Computed values

C10H15N5O4 [P2_1] by r2SCAN with spin–orbit coupling -> spin splitting of the valence band 0.00 meV, spin-orbit-induced spin splitting in the conduction band 0.00 meV
Sc2W2C3 [C2/m] by r2SCAN -> R(450 nm) 44 %, R(550 nm) 48 %, R(633 nm) 46 %, R(650 nm) 46 %
Hf3Pt12Zn [P4/mmm] by r2SCAN -> absorption cross section per particle volume (C_abs/V) for a small sphere immersed in water, 400 to 700 nm 7.9 μm²/μm³, absorption cross section per particle volume (C_abs/V) for a small sphere immersed in water, 700 to 1350 nm 2.6 μm²/μm³
cubic Sr2Si [Fm-3m] by r2SCAN -> formation enthalpy -0.5 eV per atom; vs measured: Sr2Si (Pnma): formation enthalpy = -119.1 kJ/mol (powder, 298 K, Knudsen effusion mass spectrometry and weight loss)
Rb3Ni2PaO6 [C2/m] by r2SCAN+U -> B_0 95 GPa
Y2Re3Si5 [P4/mnc] by r2SCAN -> plasma frequency 1.96 eV, root mean square (RMS) electron velocity on the Fermi surface 2.69 ×10⁵ m/s, bulk resistivity × electron mean free path 37.2 ×10⁻¹⁶ Ω m², minimum plasma energy ħω_p 1.18 eV, highest plasma frequency ω_p in any direction 2.97 eV, ρ_0λ along the best axis 17.6 ×10⁻¹⁶ Ω m²
In4SnSe7 [Pmn2_1] by HSE06 -> calculated E_g (direct) 2.34 eV, calculated E_g (with SOC) 2.26 eV, calculated smallest direct gap including spin–orbit coupling (SOC) 2.26 eV
Zr2Pt2Al [P4/mbm] by r2SCAN -> electronic DOS at the Fermi energy 0.54 per eV per atom